Within DFT (LDA), MoCaS4 (#88) is found to have a formation energy of -0.99 eV per atom. In2Rh (#123) was studied in DFT-HSE06 (remark: without LO-TO splitting), where its highest zone-center phonon frequency equals 209 cm⁻¹. Within DFT-r2SCAN, Cd2Hg2ZnSe5 (R3m) (remark: doubtful: the gap is so narrow that the bands may be crossed or inverted) is found to have a calculated smallest direct gap of 0.132 eV. Within DFT-PBEsol, Ge7C3 (#44) is found to have a volume of 15.8 Å³ per atom. Within DFT (LDA), cubic TiS2 (Fd-3m) is found to have a lowest optical phonon at the zone centre (negative if imaginary) of 103.0 cm⁻¹. Within EDIP (force field), Si (C2/m) (at 0.5 GPa) is found to have a volume of 21.2 Å³ per atom. Measurements on Si (Fd-3m) at ambient pressure find a volume of 20.02 Å³/atom (diffraction). Li5NCl2 (R-3m) was studied in vdW-DF3-opt2, where its formation energy equals -1.27 eV per atom. VPdNi2Ge2 (P4mm) was studied in r²SCAN+SOC, where its volume equals 13.3 Å³ per atom. Within PET-OMat-S (machine-learned potential), Au5RhCr2 (#139) is found to have a bulk modulus of 123 GPa. Within PBEsol+D3(BJ), Al2Ga4P3As3 (#115) (+1.5% uniaxial strain along [100]) is found to have a calculated band gap of 1.20 eV. AlInB2P4 (#25) (at 5 GPa) was studied in DFT-HSE06, where its longest distance from B to its first shell of neighbours equals 2.051 Å and its change in volume equals -4.078 %. AlAu2Cd (#123) was studied in optB86b-vdW, where its density of states within about 0.2 eV of the Fermi level equals 0.258 states/eV per atom and its mean Fermi velocity equals 11.81 10⁵ m/s.